{"compound": "CaNb2O6", "space_group": "Pbcn", "method": "HSE", "computed direct gap Eg^dir [eV]": 5.54, "density [g/cm3]": 4.71, "energy above the convex hull of competing phases [meV atom⁻¹]": -34, "experiment": "density 4.72 g/cm³"}
{"compound": "BiRu2O7", "space_group": "I2_12_12_1", "method": "r²SCAN", "mean atomic volume [Å³/atom]": 13}
{"compound": "V4SiSb2", "space_group": "I4/mcm", "method": "r²SCAN", "total magnetic moment per atom [Bohr magnetons per atom]": 0.0}
{"compound": "HfMoSi", "space_group": "Pnma", "method": "r²SCAN", "enthalpy of formation [eV per atom]": -0.7}
{"compound": "Cu5V2O10", "space_group": "P-1", "method": "r2SCAN+U", "mean atomic volume [Å³/atom]": 12, "experiment": "Cu5V2O10 (P21/c): volume 11.50 Å³/atom (diffraction)"}
{"compound": "LiAlGeSe4", "space_group": "I-4", "method": "AFQMC on cohesion (with the RPA's size correction)", "AFQMC cohesive energy [eV per atom]": 3.68, "fraction of the cohesive energy due to electron correlation [%]": 40}
{"compound": "Sr(OH)2·H2O", "space_group": "Pmc2_1", "method": "r2SCAN+rVV10", "mean atomic volume [Å³/atom]": 9}
{"compound": "Li2MnH4", "space_group": "Cmmm", "method": "r²SCAN", "mass of H2 liberated in step 1 per unit mass of starting material [%]": 2.42}